First-principles data

1. Cd$_{2}$SeTe [P-4m2], under uniaxial strain of -1.5% in the [001] direction: DFT (PBEsol) volume 31.1 Å³ per atom
2. hafnium digermanide [Cmcm]: OFR2 volume 17.5 Å³ per atom; vs expt.: volume = 18.03 Å³/atom (diffraction)
3. ZnN6 [C2]: PET-OMat-S (machine-learned potential) volume 15.4 Å³ per atom
4. RbNaZn$_{2}$P$_{2}$ [P-3m1]: HSE06 hybrid DFT volume 23.3 Å³ per atom
5. MgSc$_{2}$GeN$_{4}$ [I-42m]: PET-OMat-S+D3(BJ) (machine-learned potential) volume 13.2 Å³ per atom
6. Nb$_{3}$WS$_{8}$ [R-3m]: BEEF-vdW volume 20.7 Å³ per atom
7. Ga$_{2}$Se$_{2}$Te [R-3m], (0001)-plane biaxial strain: +0.5%: DFT-LDA volume 22.4 Å³ per atom; vs expt.: unstrained Ga2Se2Te (I41md): volume = 28.26 Å³/atom (diffraction)
8. Tl$_{2}$SeBr$_{6}$ [I4/m]: DFT-LDA volume 28.0 Å³ per atom